First-principles data

When a neutral O vacancy (site 2 of 2) in BaSnO3 [Cmmm] (under -1.2% of biaxial strain in the (110) plane, 30-atom cell, from the pure elements) is calculated with MACE-MPA-0 (machine-learned potential), the ΔE_f is 3.9 eV.
When a neutral S monovacancy (site 2 of 3) in ordered GeS₁.₇₅Se₀.₂₅ [R3m] (24-atom cell, from the pure elements) is calculated with DFT (r2SCAN) (remark: doubtful: it includes the strain energy of another functional's geometry), the ΔE_f is 1.1 eV.
We ran DFT-PBE on a neutral Si monovacancy (site 2 of 2) in α-trisilicon tetranitride (28-atom cell, N-rich) (remark: doubtful: it includes the strain energy of another functional's geometry) and found that its ΔE_f is 9.0 eV.
When a neutral Sb vacancy (next to 1 Al and 3 Ga) in GaAl3AsSb3 [R3m] (32-atom cell, from the pure elements) is calculated with MACE-MPA-0 (machine-learned potential), the ΔE_f is 2.5 eV.
We ran DFT-PBE on a neutral Sn monovacancy in Zn₂SnSiO₆ [R3] (40-atom cell, from the pure elements) and found that its ΔE_f is 8.4 eV.
We ran DFT-PBE on neutral C in an interstitial position in AlB2-type yttrium diboride (under -1% of biaxial strain in the (0001) plane, 36-atom cell, Y-rich) and found that its ΔE_f is 1.0 eV.
We ran DFT-PBEsol on a neutral Mg monovacancy in perovskite potassium trifluoromagnesate (40-atom cell, from the pure elements) and found that its ΔE_f is 12.9 eV.
We ran DFT (r2SCAN) on a neutral S monovacancy (next to 3 Cd and 3 Sn) in Cd₂SnS₃ [P3̄m1] (24-atom cell, from the pure elements) and found that its ΔE_f is 2.5 eV.
We ran DFT (r2SCAN) on a neutral Pd-on-Si antisite defect (next to 8 Pd and 1 Pt) in PtPd₅Si₃ [Amm2] (36-atom cell, from the pure elements) and found that its ΔE_f is 2.5 eV.
When a neutral N monovacancy in β-TaNO [P2₁/c] (24-atom cell, from the pure elements) is calculated with DFT-PBE, the ΔE_f is 2.7 eV.
We ran DFT (LDA) on a neutral C vacancy in TaNbCN [R3m] (28-atom cell, from the pure elements) and found that its ΔE_f is 1.0 eV.
When a neutral Au vacancy (site 4 of 4) in Au3Ag [R-3m] (32-atom cell, Au-rich) is calculated with DFT-PBE (remark: doubtful: it includes the strain energy of another functional's geometry), the ΔE_f is 0.4 eV.
We ran DFT-PBEsol on a neutral Ge monovacancy (site 2 of 2) in Si₂CGe [P3m1] (32-atom cell, from the pure elements) (remark: doubtful) and found that its ΔE_f is -1.7 eV.
When a neutral Sc monovacancy (site 3 of 3) in YSc₃InN₅ [Cm] (30-atom cell, from the pure elements) is calculated with DFT-PBEsol (remark: doubtful: it includes the strain energy of another functional's geometry), the ΔE_f is 9.2 eV.
When neutral Li in an interstitial position in ordered SnS₁.₅Se₀.₅ [Imm2] (24-atom cell, from the pure elements) is calculated with PBE+D3 (remark: doubtful: it includes the strain energy of another functional's geometry), the ΔE_f is -1.8 eV.
We ran r²SCAN+D3(BJ)-ATM on a neutral native La interstitial in La₂LuYO₆ [Pm] (30-atom cell, from the pure elements) (remark: doubtful: it includes the strain energy of another functional's geometry) and found that its ΔE_f is 6.9 eV.
We ran DFT-PBEsol on a neutral Y vacancy in Y3Au4 [R-3] (28-atom cell, Au-rich) and found that its ΔE_f is 0.8 eV.
We ran SevenNet-l3i5 (machine-learned potential) on a neutral S monovacancy in zinc blende ZnS [F4̄3m] (32-atom cell, Zn-rich) and found that its ΔE_f is 2.4 eV.
We ran SevenNet-l3i5 (machine-learned potential) on a neutral W vacancy in NbWSe2Te2 [P3m1] (24-atom cell, from the pure elements) (remark: doubtful: it includes the strain energy of another functional's geometry) and found that its ΔE_f is 2.4 eV.
We ran DFT-PBE on a neutral In-on-As antisite (site 2 of 7) in In2Ga5As7 [P1] (28-atom cell, from the pure elements) (remark: doubtful) and found that its ΔE_f is 2.1 eV.
We ran DFT-PBE on a neutral Al-on-La antisite defect in LaYAl₂O₆ [R32] (40-atom cell, from the pure elements) and found that its ΔE_f is 4.5 eV.
When a neutral Ir-on-As antisite in IrNiAs [P4/nmm] (24-atom cell, from the pure elements) is calculated with DFT-PBE (remark: doubtful: it includes the strain energy of another functional's geometry), the ΔE_f is 2.8 eV.
In experiments on Mo (Im-3m), the vacancy formation energy is 3 eV (by positron annihilation). When a neutral monovacancy in molybdenum (Mo) (32-atom cell, from the pure elements) is calculated with DFT-PBEsol (remark: doubtful), the ΔE_f is 2.9 eV.
When a neutral Si monovacancy (next to 3 C and 1 Si) in SnSi₄C [P3m1] (under -1.6% of biaxial strain in the (0001) plane (on the ordered crystal's own axes), 24-atom cell, from the pure elements) is calculated with LAK (remark: doubtful: it includes the strain energy of another functional's geometry), the ΔE_f is -1.1 eV.
We ran PBE+rVV10L on a neutral O vacancy (site 4 of 5) in MgZn4O5 [R3m] (30-atom cell, from the pure elements) (remark: doubtful: it includes the strain energy of another functional's geometry) and found that its ΔE_f is 3.8 eV.
We ran DFT (LDA) on a neutral S monovacancy (site 2 of 8) in MoReSn₂S₈ [P3m1] (36-atom cell, from the pure elements) (remark: doubtful: it includes the strain energy of another functional's geometry) and found that its ΔE_f is 1.2 eV.
When a neutral Ba-on-Hf antisite defect in BaHfSbBi [R3m] (28-atom cell, from the pure elements) is calculated with DFT-PBEsol (remark: doubtful: it includes the strain energy of another functional's geometry), the ΔE_f is -1.0 eV.
When a neutral native Ta interstitial in Hf₃TaTi₄Si₈ [Pm] (32-atom cell, from the pure elements) is calculated with DFT-PBEsol, the ΔE_f is 5.1 eV.
We ran MACE-MPA-0 (machine-learned potential) on a neutral native Ta interstitial in bcc elemental tantalum (32-atom cell, from the pure elements) and found that its ΔE_f is 6.9 eV.
When a neutral Al monovacancy in ordered In₀.₅Al₀.₅Sb [P4̄m2] (32-atom cell, from the pure elements) is calculated with PET-OMat-S (machine-learned potential), the ΔE_f is 2.1 eV.
When a neutral Fe-on-Ni antisite defect in NiFe [R3̄m] (32-atom cell, Ni-rich) is calculated with DFT-PBE, the ΔE_f is 0.2 eV.
When a neutral As monovacancy (next to 3 Al and 1 In) in In₄Al₃P₅As₂ [Cm] (42-atom cell, from the pure elements) is calculated with DFT-PBE (remark: doubtful: it includes the strain energy of another functional's geometry), the ΔE_f is 3.4 eV.